Computed values

Formula  Space group  System  Method  Result  experiment
Ni  Fm-3m  -2.25% uniaxial strain along [110]  EAM (force field)  cell volume per atom 10.8 Å³/atom  unstrained Ni (Fm-3m): volume 10.94 Å³/atom (diffraction)
orthorhombic magnesium silicon nitride  -  (010) in-plane biaxial strain of +1%  MACE-MPA-0 (machine-learned potential)  elastic strain energy 1.812 meV atom⁻¹; half-trace of the in-plane stress tensor (compression negative) 2.680 GPa  -